Computed values

HfAg2Au (space group I4/mmm) by MACE-MPA-0 (machine-learned potential) -> bulk modulus B0 124 GPa
monoclinic LaAu₃Ge (space group Cm, monoclinic) by PET-OMat-S (machine-learned potential) -> bulk modulus B0 86 GPa
BaSr3In4N4 (space group I4mm) by DFT (PBEsol) -> bulk modulus B0 62 GPa
tetragonal Y₂O₂ClBr (space group P4mm, tetragonal) by DFT (PBEsol) -> bulk modulus B0 36 GPa
Ca2AgCd (space group Fm-3m) by SevenNet-0 (machine-learned potential) -> bulk modulus B0 34 GPa
monoclinic Mg₂CdZnSe₄ (space group Cm, monoclinic) by MACE-MPA-0 (machine-learned potential) -> bulk modulus B0 46 GPa
Na3RbAg2Bi2 (space group Pm) by DFT (PBEsol) -> bulk modulus B0 21 GPa
orthorhombic Ir₂PtZn₄ (space group Cmmm, orthorhombic) by SevenNet-l3i5 (machine-learned potential) -> bulk modulus B0 156 GPa
monoclinic YScO₄ (space group Cm, monoclinic) by DFT (PBEsol) -> bulk modulus B0 170 GPa
orthorhombic Sr₂SiO₄ (space group Fddd, orthorhombic) by DFT (PBEsol) -> bulk modulus B0 91 GPa
orthorhombic Rb₂NaAgTiSe₄ (space group C222, orthorhombic) by BEEF-vdW -> bulk modulus B0 17 GPa
trigonal V₂STe₃ (space group P-3m1, trigonal) by rVV10 -> bulk modulus B0 36 GPa
triclinic Al₂SeSBr₂ (space group P-1, triclinic) by DFT (LDA) (remark: doubtful: it relaxed to a cell whose proportions differ from the given one's by over 8%) -> bulk modulus B0 18 GPa
monoclinic In₄S₅Te (space group C2/m, monoclinic) by DFT (PBEsol) -> bulk modulus B0 48 GPa
CaLaSi2 (space group Amm2) by hybrid DFT (HSE06) -> bulk modulus B0 65 GPa
trigonal HfMo₃S₅Te₃ (space group P3m1, trigonal) by HSE06+D3(BJ) -> bulk modulus B0 67 GPa
tetragonal Cd₅SeTe₄ (space group I-4m2, tetragonal) by DFT (PBEsol) -> bulk modulus B0 43 GPa
orthorhombic HfGeO₄ (space group Pmmm, orthorhombic) by PET-OMat-S (machine-learned potential) -> bulk modulus B0 195 GPa; vs lab value: HfGeO4 (I41/a): bulk modulus = 242 GPa (high-pressure angle-dispersive powder X-ray diffraction)
In2AlGaB2As6 (space group P1) by DFT (PBEsol) -> bulk modulus B0 78 GPa
SrCaNI (space group P63mc) by PET-MAD-S 1.6 (machine-learned potential) -> bulk modulus B0 49 GPa
triclinic Ba₂Sr₂Ti₂Te₇Se (space group P1, triclinic) by DFT (PBEsol) -> bulk modulus B0 27 GPa
tetragonal Sc₂NiZn (space group P4/mmm, tetragonal) by MACE-MPA-0 (machine-learned potential) -> bulk modulus B0 81 GPa
orthorhombic Nb₃TiCN₂ (space group Immm, orthorhombic) by DFT (PBEsol) -> bulk modulus B0 268 GPa
triclinic MgZn₄Te₃Se₂ (space group P1, triclinic) by MACE-MPA-0 (machine-learned potential) -> bulk modulus B0 46 GPa